Heusler NbRu2Al / SevenNet-0 (machine-learned potential) / E_f -0.6 eV/atom
Na2Nb4O11 (space group C2/m) / r2SCAN+rVV10 / E_f -2.8 eV/atom
MgCd2ZnO4 (space group P3m1) / GGA-PBE / E_f -1.5 eV/atom
HfGeO4 (hafnium germanate) (space group I4_1md) / GGA-PBE / E_f -2.4 eV/atom
Cr2PBi (space group P-6m2) / GGA-PBE / E_f 0.1 eV/atom
FeCl2 (iron dichloride) (space group Fm-3m) / r2SCAN+rVV10 (remark: not the ground state; doubtful: it includes the strain energy of another functional's geometry) / E_f -0.7 eV/atom [measured: FeCl2 (R-3m): formation enthalpy = -341.8 kJ/mol, or -1.181 eV/atom (298 K, review of thermochemical data)]
CsRbSnF6 (space group P-3m1), P-3m1 order with 0% unlike pairs / LDA / E_f -2.9 eV/atom
CuAuSn6Bi2 (space group C2) / GGA-PBEsol / E_f 0.0 eV/atom
Co4Ag3Al7 (space group P3m1) / SevenNet-l3i5 (machine-learned potential) / E_f -0.1 eV/atom
MnSe2O6 (space group P21/c) / GGA-PBE / E_f -1.1 eV/atom
ZrSnO4 (space group C2) / GGA-PBE / E_f -2.2 eV/atom
Cs2SrPbCl6 (space group P4/mmm) / PET-OMAD-S (machine-learned potential) / E_f -1.9 eV/atom
Nb5CN4 (space group R-3m) / r²SCAN / E_f -1.1 eV/atom
Ho2NiGa12 (space group P4/nbm) / GGA-PBE / E_f -0.3 eV/atom
InB2N3 (space group Amm2) / rVV10 / E_f -0.3 eV/atom
TaNbMoSi6 (space group P2) / GGA-PBEsol / E_f -0.6 eV/atom
HfV3C4 (space group C2/m) / PET-OMat-S (machine-learned potential) / E_f -0.5 eV/atom
Sr2BiTaO6 (space group P4/mmm) / PW91 / E_f -2.4 eV/atom
B3Al3N4P2 (space group Cm) / vdW-DF-C09 / E_f -0.9 eV/atom
CaMnAsBr (space group Pmm2) / GGA-PBEsol (remark: not the ground state) / E_f -0.6 eV/atom
MnC2O6 (space group P2_1/c), spins ferromagnetic / r2SCAN+D3(BJ) / E_f -1.5 eV/atom
Cd6S3Se2Te (space group P4/mmm) / PET-MAD-S 1.6 (machine-learned potential) / E_f -0.6 eV/atom
Y2Sc3GaN6 (space group C2/m) / PET-OMAD-S+D3(BJ) (machine-learned potential) / E_f -1.8 eV/atom
MnCoNi2 (space group Pmmm) / GGA-PBEsol / E_f 0.0 eV/atom
Hf2Ta2NbC5 (space group R-3m) / rSCAN (remark: doubtful: it includes the strain energy of another functional's geometry) / E_f -0.9 eV/atom
Na2Zn3GeAs4 (space group C222) / GGA-PBE / E_f -0.2 eV/atom
InGaSb2 (space group C222) / GGA-PBEsol / E_f 0.0 eV/atom
Cd3Se2Te (space group I4/mmm) / r²SCAN (remark: doubtful: it includes the strain energy of another functional's geometry) / E_f -0.5 eV/atom
BaSrTi2S6 (space group P-6m2) / LDA (remark: doubtful: it includes the strain energy of another functional's geometry) / E_f -1.8 eV/atom
L21 LuCu2In / vdW-DF-cx / E_f -0.3 eV/atom
GaAl3O6 (space group R-3), R-3 order with 12% unlike pairs / PW91 (remark: doubtful: it includes the strain energy of another functional's geometry) / E_f -2.7 eV/atom
AlB7P8 (space group Fmm2) / r2SCAN+rVV10 (remark: doubtful: it includes the strain energy of another functional's geometry) / E_f 0.1 eV/atom